Computed values

With HSE06 hybrid DFT, we obtain for chalcopyrite CuInSe2 (I-42d, tetragonal) (+2.25% shear strain between [100] and [001]) a computed VBM–CBM gap of 0.73 eV. As measured, unstrained CuInSe2 (chalcopyrite, I-42d) has a band gap of 1.01 eV (300 K).

With DFT (PBE), we obtain for Bi1 O4 V1 (Cmmm, orthorhombic) (remark: without LO-TO splitting) a highest optical phonon frequency at Γ of 666 1/cm. As measured, Bi1 O4 V1 (monoclinic fergusonite-type (scheelite-derived), C2/c) has a highest zone-centre phonon of 830 cm⁻¹ (single crystal, 300 K, Raman spectroscopy).

Calculations on 15R-SiC (R3m) with PET-OMAD-S (machine-learned potential) yield an average volume per atom of 10.3 Å^3/atom. In the lab, SiC (P3m1) shows a volume of 10.34 Å³/atom (diffraction).

Calculations on cubic HfO2 (Fm-3m) with r2SCAN meta-GGA (remark: doubtful: it includes the strain energy of another functional's geometry) yield a relative energy E_rel (reference: P21/c structure) of 75.31 meV per atom.

Calculations on Ba2 Nb3 O9 Pb1 (P4/mmm, tetragonal) with SevenNet-0 (machine-learned potential) yield a K_0 of 164 GPa.

Calculations on Ag2 Ca1 Hf1 Sn4 (P4/mmm, tetragonal) (-1.5% uniaxial strain along [110], other dimensions held) with DFT (PBEsol) yield a mean nearest-neighbour distance of 3.067 Å, a shortest center-to-vertex distance in the Ag coordination polyhedron of 3.036 Å and a maximum first-shell bond length around silver of 3.206 Å.

With DFT (PBE), we obtain for CsPbI2Br (Pmmm) (started as P21/m) a computed VBM–CBM gap of 2.14 eV.

With DFT (PBEsol), we obtain for C1 Hf1 N2 W2 (P3m1, trigonal) (at 9 GPa) a computed VBM–CBM gap of 0.00 eV.

Calculations on C1 Ge1 Si4 (Imm2, orthorhombic) (-3% uniaxial strain along [100]) with DFT (PBEsol) yield an average volume per atom of 16.4 Å^3/atom.

With DFT (PBEsol), we obtain for NaCuO (I4/mmm) (-1% biaxial strain in the (001) plane) an average volume per atom of 14.7 Å^3/atom. As measured, unstrained NaCuO (I4/mmm) has a volume of 15.27 Å³/atom (diffraction).

With PET-OMAD-S (machine-learned potential), we obtain for Ag1 Au1 Li2 Sn2 (P-6m2, hexagonal) (+2% biaxial strain in the (0001) plane, other dimensions held) a strain energy E_s of 7.856 meV per atom and a ⟨σ_∥⟩ (tension positive) of 3.111 GPa.

Calculations on ordered Cd0.5Zn0.5Te (P3m1, trigonal) with PW91 yield a Voigt–Reuss–Hill shear modulus of 14.35 GPa, an E_VRH of 38.25 GPa, an elastic stiffness constant C11 of 56.49 GPa, an elastic stiffness constant C12 of 31.03 GPa and an elastic stiffness constant C13 of 24.08 GPa.

Calculations on Nb1 S2 Se2 W1 (P3m1, trigonal) (-2.4% biaxial strain in the (0001) plane) with DFT (PBE) yield a computed VBM–CBM gap of 0.00 eV.

With EAM (force field), we obtain for Al1 Co8 Mo2 Ti1 (P3m1, trigonal) (remark: without LO-TO splitting) a highest optical phonon frequency at Γ of 395 1/cm.

With DFT-LDA, we obtain for a 2D slab of S4 Ta1 W1 (+3% biaxial strain in its plane) a work function Φ of 6.26 eV.

Calculations on H1 Na1 O1 (Pbcm, orthorhombic) (+1.5% biaxial strain in the (010) plane, other dimensions held) with HSE06@PBE yield a computed lowest direct bandgap of 5.075 eV.

With DFT (PBEsol), we obtain for Ta4Co6RhCu (Cm) (at 1.5 GPa) a maximum first-shell bond length around tantalum of 2.952 Å and a volume change of -0.575 %.

With r2SCAN meta-GGA, we obtain for O3 Sr1 Ti1 (P4mm, tetragonal) (-0.8% biaxial strain in the (001) plane) a lowest optical-branch frequency at the BZ center (negative for an imaginary mode) of 102.6 1/cm.

With r2SCAN meta-GGA, we obtain for MgTiO3 (R-3) (on the lattice of MgSnO3) a computed lowest direct bandgap of 3.866 eV. In the lab, unstrained MgTiO3 (geikielite, R-3) shows a band gap of 3.7 eV.

Calculations on orthorhombic LaTaO4 (+0.5% biaxial strain in the (001) plane) with DFT-LDA yield a lattice parameter a of 3.942 Å, a b lattice parameter of 14.54 Å, a unit-cell edge length c of 5.527 Å, a density of 8.045 g/cc, a mean nearest-neighbour distance of 2.009 Å and a shortest center-to-vertex distance in the La coordination polyhedron of 2.346 Å. When LaTaO4 (Cmc21) is measured, a = 3.948, b = 14.688, c = 5.679 Å (diffraction, on the paper's own axes).

With DFT (PBEsol), we obtain for In2Ga2SbBi3 (Pm) (-1.2% biaxial strain in the (001) plane) (remark: doubtful) a density of states within about 0.2 eV of the Fermi energy of 0.311 states/eV per atom.

With PET-OMat-S (machine-learned potential), we obtain for 10H-ZnS (+3% biaxial strain in the (10-10) plane) an average volume per atom of 21.0 Å^3/atom. Experiment gives unstrained ZnS (10-layer polytype, P63mc) a volume of 19.76 Å³/atom (diffraction).

With PW91, we obtain for ordered Cs0.75Rb0.25 (Fm-3m, cubic) (-1% biaxial strain in the (111) plane) a density of states within about 0.2 eV of the Fermi energy of 0.752 states/eV per atom and an avg. Fermi velocity v_F of 5.678 10⁵ m/s.

With PET-OMat-S+D3(BJ) (machine-learned potential), we obtain for Cd2 S1 Te2 Zn1 (Imm2, orthorhombic) (+2% biaxial strain in the (001) plane) a strain energy E_s of 3.352 meV per atom and a ⟨σ_∥⟩ (tension positive) of 0.881 GPa.

With GW (G₀W₀@PBEsol), we obtain for B1 PbTe a computed VBM–CBM gap of 0.97 eV. When it is measured, the band gap is 0.3 eV (298 K).

Calculations on ilmenite TiFeO3 (+1.2% biaxial strain in the (0001) plane) with DFT (PBE) yield a lattice parameter a of 5.145 Å, a unit-cell edge length c of 13.93 Å, a density of 4.732 g/cc, a mean nearest-neighbour distance of 1.945 Å, a shortest center-to-vertex distance in the O coordination polyhedron of 1.913 Å and a maximum first-shell bond length around oxygen of 2.172 Å. In experiments on unstrained TiFeO3 (ilmenite, R-3), a = 5.08, c = 14.13 Å and the density is 4.786 g/cm³ (from unit cell).

Calculations on ordered Ba0.5Ca0.5TiO3 (I-42m, tetragonal) with PBE+U yield a computed VBM–CBM gap of 2.28 eV.

With SevenNet-l3i5 (machine-learned potential), we obtain for Li4 O6 Sb1 Y1 (C2, monoclinic) (remark: without LO-TO splitting) a highest optical phonon frequency at Γ of 671 1/cm.

With PET-OMat-S (machine-learned potential), we obtain for Co1 Cr2 O4 (F-43m, cubic) (-2.25% biaxial strain in the (111) plane) an average volume per atom of 10.6 Å^3/atom. Experiment gives unstrained Co1 Cr2 O4 (Fd-3m) a volume of 10.34 Å³/atom (diffraction).

Calculations on C6 Si5 Sn1 (Cm, monoclinic) with HSE06@PBE yield a computed lowest direct bandgap of 2.367 eV.

Calculations on Fe1 Ni3 O8 Si2 (Pmc21, orthorhombic) with PBE+U yield a ΔE_f of -2.18 eV/atom.

Calculations on cubic Ca2Si with PBE0@PBE yield a computed lowest direct bandgap of 1.770 eV. As measured, Ca2Si (Pnma) has a band gap of 0.9 eV (298 K).